GaSb (gallium antimonide) in R-3m was studied in hybrid DFT (HSE06), where its calculated smallest valence-to-conduction band separation at the same k-point equals 0.82 eV, its calculated E_g (with SOC) equals 0.33 eV and its calculated direct gap E_g,dir with spin-orbit coupling included equals 0.58 eV. Experiment gives GaSb (F-43m) a band gap of 0.67 eV. Experiment gives GaSb (zincblende, F-43m) a band gap of 0.81 eV (4 K).

Within hybrid DFT (HSE06), Be₂BaGe₂O₇ in Pmn2₁ is found to have a calculated smallest valence-to-conduction band separation at the same k-point of 6.29 eV and a calculated E_g (with SOC) of 6.08 eV.

TbBaNaCl₆ in P-31c was studied in r2SCAN+rVV10 (remark: 4f levels left out), where its calculated smallest valence-to-conduction band separation at the same k-point equals 5.86 eV.

CdAg₂Tl₂F₆ in C2/m was studied in hybrid DFT (HSE06), where its calculated smallest valence-to-conduction band separation at the same k-point equals 3.93 eV, its calculated E_g (with SOC) equals 3.70 eV and its calculated direct gap E_g,dir with spin-orbit coupling included equals 3.83 eV.

Within hybrid DFT (HSE06), Cs2TiS3 in Cmcm is found to have a calculated smallest valence-to-conduction band separation at the same k-point of 2.23 eV and a calculated E_g (with SOC) of 2.23 eV.

Within hybrid DFT (HSE06), FeTi₃P₆O₂₄ in R3 is found to have a calculated smallest valence-to-conduction band separation at the same k-point of 0.79 eV.

HoLi₂CsI₆ in R-3 was studied in hybrid DFT (HSE06) (remark: 4f levels left out), where its calculated smallest valence-to-conduction band separation at the same k-point equals 4.55 eV, its calculated E_g (with SOC) equals 3.98 eV and its calculated direct gap E_g,dir with spin-orbit coupling included equals 4.16 eV.

Within hybrid DFT (HSE06), IrAgCl₆ in C2 is found to have a calculated smallest valence-to-conduction band separation at the same k-point of 0.93 eV.